Computed values

CuInGeS4 in I-4, No. 82 by HSE06 → calculated electronic band gap 2.45 eV
Li2TiO3 in Cmmm by WC → calculated electronic band gap 2.11 eV
B5N2P2As in Imm2, No. 44 by LDA → calculated electronic band gap 0.73 eV
AgInAt4 in I-4 by r2SCAN0+SOC → calculated electronic band gap 2.08 eV
Ca2NiPtIn4 in Amm2, No. 38 by HSE06 → calculated electronic band gap 0.00 eV
Ti2TaAl3 in Cmmm, No. 65 by HISS → calculated electronic band gap 0.00 eV
potassium hexafluoroiodate (KIF6) in R-3, No. 148 by HSE06 → calculated electronic band gap 5.11 eV
WMoRuNi in Pmm2 by HISS+SOC → calculated electronic band gap 0.00 eV
Cs2Ni3Se4 in Fmmm, No. 69 by r2SCAN50 → calculated electronic band gap 5.25 eV
ScRhTe in F-43m by TPSSh → calculated electronic band gap 1.01 eV
YLu2ScO6 in P1 by HSE06 → calculated electronic band gap 6.08 eV
Rh2O3(II)-type indium oxide, (001)-plane biaxial strain: +3% by PBE0 → calculated electronic band gap 2.84 eV [expt.: unstrained In2O3 (cubic, Ia-3): band gap 2.8 eV (direct)]
Ge3Si2C in I-4m2, +1% biaxial strain in the (001) plane by r2SCAN → calculated electronic band gap 0.00 eV
half-Heusler YNiBi, 2 GPa by PBEsol → calculated electronic band gap 0.21 eV
KTlPdCl3Br in Pm by LC-ωPBE+SOC → calculated electronic band gap 7.81 eV
Y2Zn2NiPtGe4 in C222, No. 21 by HSE06 → calculated electronic band gap 0.00 eV
Al5AsSb4 in R3m, No. 160, 2 GPa by AM05 → calculated electronic band gap 0.56 eV
VInF3 in Pm-3m, No. 221, -3% equibiaxial strain in (111), other strain components zero by evGW@r2SCAN → calculated electronic band gap 3.09 eV
Mg4SiGeO8 in P3m1, No. 156 by HSE06 → calculated electronic band gap 5.91 eV
SnGeSeTe in Pmc2_1, No. 26 by optB86b-vdW → calculated electronic band gap 0.47 eV
InB4P3As2 in R3m, No. 160, 6 GPa by r2SCAN → calculated electronic band gap 0.00 eV
Cs3TlF4 in R3m, No. 160, (0001)-plane biaxial strain: +1% by evGW0@r2SCAN → calculated electronic band gap 6.95 eV
cubic double perovskite barium magnesium tungstate by HSE06 → calculated electronic band gap 4.34 eV
Sr2CaInN3 in P4/mmm, No. 123 by rSCAN → calculated electronic band gap 0.00 eV
hexagonal iron germanide, (10-10)-plane biaxial strain: +3% by LDA → calculated electronic band gap 0.00 eV [expt.: unstrained FeGe (hexagonal kagome (CoSn type), P6/mmm): band gap 0 eV (metallic, no gap)]
Sr2Cu in Pnnm, No. 58, in the Sr2Au lattice by HISS → calculated electronic band gap 0.00 eV
Cd2BeS2Te in I-4m2, No. 119 by DD-PBE0 → calculated electronic band gap 1.55 eV
4H-Ag in P63/mmc, +2.4% uniaxial strain along [11-20] by HSE06 → calculated electronic band gap 0.00 eV [expt.: unstrained Ag (phase not stated): band gap 0 eV (a metal, no gap)]
CoRhFeGa in Pmmm by PBEsol → calculated electronic band gap 0.00 eV
Ga4AsSb3 in Amm2, No. 38, in the In4AsSb3 lattice by LDA → calculated electronic band gap 0.00 eV [expt.: unstrained GaAs0.25Sb0.75 (alloy, F-43m): band gap 0.68 eV (polycrystal, 300 K, optical)]
Al3As2Sb in P3m1, No. 156, 2 GPa by rMGGAC → calculated electronic band gap 1.34 eV
Mg2Cd2HgSeTe4 in Cm, No. 8, (010)-plane biaxial strain: -2% by HSE06 → calculated electronic band gap 1.57 eV